Calculated properties

According to GGA-PBE, CsSrBrCl₂ in P4/mmm has a formation energy of -2.27 eV per atom.

At the rSCAN level, MgAl2O4 in I4/mmm (remark: doubtful: it includes the strain energy of another functional's geometry) shows a formation energy of -2.16 eV per atom. In the lab, MgAl2O4 (Fd-3m) shows a formation enthalpy of -2299 kJ/mol (298 K, NIST-JANAF thermochemical tables).

At the PET-OMAD-S+D3(BJ) (machine-learned potential) level, Ge3Sn3N8 in P-6 shows a formation energy of -0.04 eV per atom.

At the PBE+U level, BaSr3Mn4O12 in P-6m2 shows a formation energy of -2.49 eV per atom.

At the WC level, Mg₂PtPd intermetallic in Fm-3m shows a formation energy of -0.78 eV per atom.

According to GGA-PBEsol, Heusler Cu₂CoSn has a formation energy of 0.17 eV per atom.

At the MACE-MPA-0 (machine-learned potential) level, manganese germanide (Mn₃Ge) in P6₃/mmc shows a formation energy of -0.11 eV per atom.

According to PW91, SnSiGe₂ in R3m (remark: doubtful: it includes the strain energy of another functional's geometry) has a formation energy of 0.10 eV per atom.

According to revTPSS, Ga₃NPAs in P3m1 (remark: doubtful: it includes the strain energy of another functional's geometry) has a formation energy of -0.14 eV per atom.

According to DFT-LDA, Ag2TaNbO6 in R3 has a formation energy of -2.36 eV per atom.

According to GGA-PBEsol, strontium aluminum hafnium oxide (SrAl₂HfO₆) in P4/mmm (remark: doubtful: it includes the strain energy of another functional's geometry) has a formation energy of -3.05 eV per atom.

According to vdW-DF, Al2NAs in P3m1 has a formation energy of -0.70 eV per atom.

At the GGA-PBE level, In₃Al₂P₂Sb₃ in Imm2 shows a formation energy of -0.19 eV per atom.

According to GGA-PBE, Hf2TiO6 in P-3m1 has a formation energy of -3.23 eV per atom.

According to MACE-MPA-0 (machine-learned potential), YAg2 in I4/mmm has a formation energy of -0.34 eV per atom. In experiments on it, the formation enthalpy is -79.8 kJ/mol (high-temperature direct synthesis calorimetry).

At the PET-OMat-S (machine-learned potential) level, Cu₇GeSi in P3m1 shows a formation energy of 0.00 eV per atom.

According to GGA-PBE, columbite-type magnesium niobate (remark: doubtful: it includes the strain energy of another functional's geometry) has a formation energy of -2.71 eV per atom. When it is measured, the formation enthalpy is -2576 kJ/mol (powder, DSC heat of reaction of MgO with Nb2O5).

At the GGA-PBE level, strontium zirconium titanium oxide (Sr₂ZrTiO₆) in P4mm shows a formation energy of -3.17 eV per atom.

According to PBEsol+D3, AuIn4 in Ccce (remark: doubtful: it includes the strain energy of another functional's geometry) has a formation energy of -0.10 eV per atom.

According to SevenNet-l3i5 (machine-learned potential), TaReS₃Se in P3m1 (remark: doubtful: it includes the strain energy of another functional's geometry) has a formation energy of -0.59 eV per atom.

At the GGA-PBEsol level, Zr2NbCN2 in I4mm (remark: doubtful) shows a formation energy of -1.41 eV per atom.

At the r²SCAN level, lutetium yttrium scandium oxide (LuYSc₂O₆) in Imm2 shows a formation energy of -3.77 eV per atom.

According to SevenNet-l3i5 (machine-learned potential), zirconium germanate in P2₁/m has a formation energy of -2.38 eV per atom.

At the GGA-PBE level, Ge₇Si in P3m1 shows a formation energy of 0.02 eV per atom.